Computed values

Er2ZnGe3 [P6/mmm] was studied in r2SCAN (remark: 4f levels left out), where its calculated band gap equals 0.00 eV. Within r²SCAN+rVV10, B3 BeTe is found to have a bulk modulus B of 61 GPa. In experiments on it, the bulk modulus is 66.8 GPa (zinc blende (B3), powder, 300 K). Within r2SCAN, ArCo12Al38 [Cm, #8] (no spin) is found to have an atomic volume of 14.2 A^3/atom. Within r2SCAN, Cu2HgGeSeS3 [Cm, #8] is found to have a formation energy per atom of -0.36 eV atom⁻¹. Within r2SCAN, Ba2Si5N8 [Pmn21, #31] is found to have a shear modulus G of 109 GPa and a Young's modulus of 270 GPa. Within r²SCAN+rVV10, the (001) surface of Hf5O2 [C2/c] is found to have a surface energy γ of 2.52 J m⁻². Cu in an interstitial position (Cu_i) in alpha-PbO2-type MgF2 was studied in r²SCAN, against HSE06's band edges, where its donor energy level below the bottom of the conduction band equals 1.62 eV, its depth of the deepest CTL from the closest band edge equals 4.03 eV and its acceptor ionization energy equals 8.04 eV. Within r²SCAN+rVV10, Ba3As4 [Fdd2, #43] is found to have a bulk modulus B of 37 GPa. Within an estimate of Ce³⁺'s light (PBEsol ΔSCF and a learned potential's force constants), Ba2(C3O3N3)(OCN) [P-1, #2] is found to have an estimated Ce³⁺ Stokes shift of 0.34 eV and an estimated FWHM of each of the two Ce³⁺ emission bands at 300 K of 237 meV. Within r2SCAN, the (111) surface of Ba8Zn15SnO24 [Fmm2, #42] is found to have a surface energy γ of 0.68 J m⁻². Within r2SCAN, the (110) surface of Ti4GeSb2 [I4/mcm, #140] is found to have a r2SCAN E_ads(NH3, molecular) of -0.95 eV. Within r2SCAN, the (0001) surface of Sc6WO12 [R-3, #148] is found to have an ionization potential of 7.06 eV. Within r2SCAN, Ti16Fe15Bi [Fm-3m, #225] is found to have a maximum atomic magnetic moment μ_max of 2.21 μB, a μ_0M_s of 0.24 T and a magnitude of the spin polarisation of the Fermi-level density of states of 27 %. Hf7OsO16 [Fm-3m, #225] was studied in r²SCAN0, where its atomic volume equals 10.5 A^3/atom. The (010) surface of ThNi2In [Pmma] was studied in r2SCAN (remark: on the ThNi side of (010), O next to Th, H to Ni and Th), where its r2SCAN H2O* dissociation barrier equals 0.12 eV, its r2SCAN TS energy for H2O dissociation relative to the gas-phase molecule and clean surface equals -0.786 eV and its EFS(H2O dissociation, adjacent fragments, r²SCAN) equals -2.59 eV. Within HSE06, Cu4Rh4(TeO4)(SO4)7 [Cm, #8] is found to have a formation energy per atom of -1.06 eV atom⁻¹. Within r2SCAN, the (10-14) surface of HfNbC2 [R-3m] (remark: on (10−14), with the saddle 0.40 eV below the gas) is found to have a r2SCAN E_act for surface dissociation of H2O (gas-phase initial state) of 0.00 eV. Sr2La8TiSi5O26 [P1, #1] was studied in r2SCAN, where its net magnetic moment μ equals 0.00 μ_B/atom. Within r²SCAN+rVV10, Eu2Br5 [P21/m, #11] (remark: the magnetic order is undecided) is found to have a net magnetic moment μ of 1.86 μ_B/atom. The (11-20) surface of RbMo3S3 [P63/m, #176] was studied in PBEsol, where its surface energy γ equals 0.24 J m⁻². Zr2CdN [P63/mmc, #194] was studied in r2SCAN, where its calculated band gap equals 0.00 eV. KPd4Se2 [Cmmm, #65] was studied in r2SCAN, where its formation energy per atom equals -0.49 eV atom⁻¹. Within r2SCAN, Sc3AsS [Pnma, #62] is found to have a surface energy weighted by Wulff facet area fractions of 1.12 J m⁻², a Wulff area fraction of the main facet family of 30 %, a degree of flatness of the equilibrium particle shape of 1.075, an elongation of the crystal's equilibrium form of 1, a degree of sphericity of the equilibrium crystal habit of 0.95 and a formation energy of a 5-nanometer particle of -1.333 eV atom⁻¹. Li4Sr3La5O12 [Pm, #6] was studied in r²SCAN+rVV10, where its density ρ equals 5.96 g/cc, its E_compound − E_competing phases equals 13 meV per atom, its atomisation energy per atom equals 5.90 eV atom⁻¹ and its total density of states (TDOS) at EF equals 0.16 per eV per atom. Within r2SCAN, PtZr7O16 [P1] is found to have a bulk modulus B of 217 GPa. The (110) surface of half-Heusler ZrRuTe was studied in r2SCAN, where its ionization potential equals 3.84 eV. Zr3N2 [Immm, #71] was studied in r²SCAN+rVV10, where its density ρ equals 6.88 g/cc, its atomisation energy per atom equals 7.17 eV atom⁻¹ and its total density of states (TDOS) at EF equals 0.39 per eV per atom. The (01-11) surface of BaSn2 [P-3m1, #164] was studied in the study of adsorption in BEEF-vdW (on RPBE's structures), where its Bayesian error estimate for the OOH adsorption energy (BEEF-vdW) equals 0.39 eV. Within HSE06+D3, Cd4TeS3 [R3m, #160] is found to have a calculated band gap of 0.71 eV. Ni3Sn-type LaAl3 [P63/mmc, #194] was studied in r2SCAN, where its formation energy per atom equals -0.48 eV atom⁻¹. Measurements on LaAl3 (P63/mmc) find a formation enthalpy of -176 kJ/mol (powder, direct calorimetry). The (110) surface of Sr2ZnTeO6 [C2/m] was studied in r2SCAN, where its CBM depth below vacuum (semi-local functional) equals 2.92 eV and its semilocal IP equals 5.47 eV. In2SbP [P-4m2, #115] was studied in r2SCAN, where its net magnetic moment μ equals 0.00 μ_B/atom.